Computed values

1. BaCd (space group Pm-3m): r2SCAN volume 38.1 Å³ per atom
2. BaPbTeO6 (space group P-6c2): HSE06 theoretical band gap 3.26 eV
3. LiTl3Cl6 (space group Fm-3m): rev-vdW-DF2 formation energy -1.18 eV per atom
4. CaP2N4 (space group P21): r2SCAN volume 11.5 Å³ per atom
5. Bi2Sb4Te7Se2 (space group P-3m1): HSE06 theoretical least direct gap 0.23 eV
6. Mg4Mn5(AsO4)6 (space group P21/c): r²SCAN+U largest atomic moment 4.28 μB, magnetisation 0.00 T, lead of parallel spins over the best other order -8 meV per magnetic atom
7. Sr2Sb2O2Se3 (space group C2/c): r2SCAN theoretical least direct gap 1.77 eV; vs experiment: Sr2Sb2O2Se3 (P21/c): band gap 1.72 eV (powder, diffuse reflectance)
8. Ni2HfTe2 (space group P21/m): r2SCAN volume 22.1 Å³ per atom
9. CsMgCd (space group P-43m): r2SCAN volume 48.0 Å³ per atom
10. Sr2GeTcO6 (space group Cmmm): r²SCAN+rVV10 volume 11.7 Å³ per atom
11. BaVO3 (space group P63/mmc): r²SCAN+U volume 13.8 Å³ per atom
12. BaMn3CuP3 (space group Cmmm): r2SCAN magnetic moment 0.00 μB per atom